DFT results

DFT-PBEsol run on WTiO4 (Pmn2_1, #31), at a pressure of 6 GPa finished: calculated band gap = 0.00 eV
HSE06@PBE run on WMoO6 (Pmm2), +1.5% uniaxial strain along [001] finished: calculated band gap = 1.84 eV
rVV10 run on NaYF4 (R-3m, #166), +1.5% uniaxial strain parallel to [0001] finished: calculated band gap = 6.37 eV
LDA (VWN) run on TaCo (P-6m2) finished: calculated band gap = 0.00 eV
HSE06@PBE run on Cs2Ag4Cl4IBr (Pm, #6) finished: calculated band gap = 3.38 eV
GW (G0W0@PBE) run on HfO2 (P4_2/nmc, #137) finished: calculated band gap = 6.33 eV [lab value: HfO2 (phase not stated): band gap 6.0 eV (gate oxide)]
PBE0 run on BaCaTi2O6 (Fm-3m, #225), (111) biaxial strain, ε = +0.75% finished: calculated band gap = 3.92 eV
PBE0@PBE run on Li4Cl3Br (C2/m, #12), +2.4% equibiaxial strain in (010), other strain components zero finished: calculated band gap = 7.25 eV
DFT (LDA) run on HfTi2NbN4 (Pmm2, #25), at a pressure of 6 GPa finished: calculated band gap = 0.00 eV
PBE+D3 run on trigonal Se (P3_221, #154), (11-20) biaxial strain, ε = +2.4% finished: calculated band gap = 0.39 eV [lab value: unstrained Se (hexagonal selenium, P3121): band gap 1.8 eV (quoted experimental value)]
PW91 run on KCrSe2 (R-3m), +1% biaxial strain in the (0001) plane finished: calculated band gap = 0.92 eV
PBE+D3(BJ) run on WMo3S8 (Pmm2, #25), (010) biaxial strain, ε = +1.2% finished: calculated band gap = 0.75 eV
PBE+U run on cubic SrTiO3, cell parameters taken from CaTiO3 finished: calculated band gap = 2.20 eV [lab value: unstrained SrTiO3 (cubic perovskite, Pm-3m): band gap 3.2 eV]
DFT-HSE06 run on Pb4SnS5 (I4/mmm, #139) finished: calculated band gap = 0.37 eV [lab value: Pb0.8Sn0.2S (alloy, Pnma): band gap 1.22 eV (295 K, diffuse reflectance)]
DFT-PBE run on cooperite (PtS), (100) biaxial strain, ε = +1.5% finished: calculated band gap = 0.24 eV [lab value: PtS (tetragonal, B17, P42/mmc): band gap 0.64 eV (polycrystal, thermal gap, p-type)]
DFT-PBE run on Sn2Cd2Se3Te (Pmmm, #47), cell parameters taken from Sn2Ge2Se3Te finished: calculated band gap = 0.00 eV
DFT-PBEsol run on ZrGeSi2O8 (C2, #5), (100) biaxial strain, ε = -3% finished: calculated band gap = 4.44 eV
GW (G0W0@PBE) run on ZrO2 (I4_1/amd, #141), cell parameters taken from TiO2 finished: calculated band gap = 5.64 eV [lab value: ZrO2 (phase not stated): band gap 5.8 eV (gate oxide)]
DFT-r2SCAN run on YScTaNbO8 (P2, #3), -3.6% strain along [001], no Poisson relaxation finished: calculated band gap = 4.14 eV
DFT-PBEsol run on Ti3Nb2Al3 (P6_3/mcm, #193) finished: calculated band gap = 0.00 eV
DFT-r2SCAN run on RhCu3 (Cmmm), +0.75% biaxial strain in the (001) plane finished: calculated band gap = 0.00 eV
GW (G0W0@PBE) run on ScInAlN3 (Imm2, #44), -1.5% uniaxial strain parallel to [001] finished: calculated band gap = 3.24 eV
DFT (LDA) run on Ag3In (P-3m1, #164), (0001) biaxial strain, ε = -2.4% finished: calculated band gap = 0.00 eV
r²SCAN+rVV10 run on BiTaC2 (P6_3mc, #186) finished: calculated band gap = 0.98 eV